Calculated properties

| crystal | symmetry | system | observed | theory | remark | result |
|---|---|---|---|---|---|---|
| AlGa2P3 | P3m1 | - | - | DFT-r2SCAN | - | crystal density 3.533 g cm⁻³; mean nearest-neighbour (NN) spacing 2.361 Å; lattice parameter a 3.860 Å; c-axis lattice parameter 9.450 Å; average distance from the P site to its 4 nearest neighbors 2.363 Å |
| niobium pentoxide (Nb2O5) | Pmm2 | - | Nb2O5 (phase not stated): density = 4.5 g/cm³ | DFT-PBEsol | - | crystal density 5.118 g cm⁻³; mean nearest-neighbour (NN) spacing 1.917 Å; lattice parameter a 3.809 Å; b-axis lattice constant 7.319 Å; c-axis lattice parameter 6.188 Å; mean first-shell distance ⟨R⟩ for the Nb site 1.995 Å |
| TiSi2O6 | C2 | - | - | DFT-r2SCAN | - | average volume per atom 14.3 Å³/atom |
| CdSnO2 | P21/m | - | - | mBJ | - | theoretical band gap 1.25 eV |
| ordered Cd0.625Zn0.375Te | Cm | - | - | DFT-PBE | - | lattice parameter a 29.93 Å; b-axis lattice constant 4.554 Å; c-axis lattice parameter 7.919 Å; crystal density 5.497 g cm⁻³; mean nearest-neighbour (NN) spacing 2.749 Å; conventional unit-cell parameter β 95.22 degrees |
| ZrWC | Pm | - | - | r2SCAN+rVV10 | - | theoretical band gap 0.00 eV |
| Ni2CuSn | Pmm2 | - | Ni2CuSn (Fm-3m): volume = 13.05 Å³/atom (diffraction) | vdW-DF-cx | - | average volume per atom 13.1 Å³/atom |
| K2Ca2AsP | P4mm | - | - | DFT (LDA) | - | ΔEf -0.87 eV atom⁻¹ |
| AlSi2O6 | C222 | -1% biaxial strain in the (001) plane | - | DFT-PBEsol | - | lattice parameter a 5.046 Å; b-axis lattice constant 9.102 Å; c-axis lattice parameter 5.877 Å; crystal density 2.205 g cm⁻³; mean nearest-neighbour (NN) spacing 1.625 Å; shortest bond length from O to its first coordination sphere 1.607 Å |
| Sn2SbVO6 | Amm2 | - | - | LDA+U | - | mh* (harmonic average over directions) 1.438 m_e |
| hafnium trisulfide (HfS3) | P21/m | +4.5% biaxial strain in the (001) plane, other dimensions held | - | r2SCAN+rVV10 | - | ΔE vs. the undeformed cell 38.84 meV/atom; average in-plane stress (tensile positive) 6.258 GPa |
| Mg5CuO6 | Cm | - | - | r2SCAN+D3(BJ)-ATM | doubtful: it includes the strain energy of another functional's geometry | ΔEf -2.55 eV atom⁻¹ |
| wurtzite InN | P63mc | - | - | PBE+D3(BJ) | - | lowest optical-branch frequency at the BZ center (negative for an imaginary mode) 77.90 cm-1 |
| Ti3Sn | Cmcm | -1% uniaxial strain along [010] | - | DFT-r2SCAN | - | d_max from Ti to its first coordination shell 3.026 Å; mean ε_trans 0.337 % |
| Sc4Zr2Ni2In | Immm | - | - | DFT-PBE | - | average volume per atom 20.4 Å³/atom |
| technetium trioxide (TcO3) | Pm-3m | - | - | r2SCAN+SOC | - | average volume per atom 13.0 Å³/atom |